Calculations on OsK2Cl4Br2 in #44 (P = 2 GPa) with DFT (PBEsol) yield a magnetic moment per atom of 0.22 Bohr magnetons per atom. Calculations on MnB2 in #191 (P = 10 GPa) with PET-OMat-S (machine-learned potential) yield an average volume per atom of 7.2 Å^3/atom. Measurements on MnB2 (P6/mmm) at ambient pressure find a volume of 7.93 Å³/atom (diffraction). With DFT (PBEsol), we obtain for ZnMgO2 in #156 (+1.5% (0001) biaxial strain) an a-axis lattice constant of 3.316 angstrom, a lattice constant c of 5.032 angstrom, a ρ_calc of 4.216 g cm⁻³, a mean nearest-neighbour (NN) spacing of 1.984 angstrom, a smallest first-neighbour distance of magnesium of 1.977 angstrom and a longest Mg bond length in the first coordination shell of 1.998 angstrom. With DFT-LDA, we obtain for Al2GaIn3N6 in #156 a theoretical minimum direct energy gap of 0.284 eV. With HSE06@PBE, we obtain for SnSi7C8 in P3m1 a theoretical band gap Eg of 1.76 eV. With r2SCAN meta-GGA, we obtain for Lu2MgO4 in #139 (with the lattice vectors of MgLa2O4) a directionally averaged hole effective mass (harmonic mean) of 1.246 m₀. With r2SCAN meta-GGA, we obtain for VRb2F7 in #59 a magnetic moment per atom of 0.00 Bohr magnetons per atom. Calculations on Ru2MnO4 in #141 with r2SCAN meta-GGA yield a maximum spin magnetic moment on a single atom of 4.430 μ_B.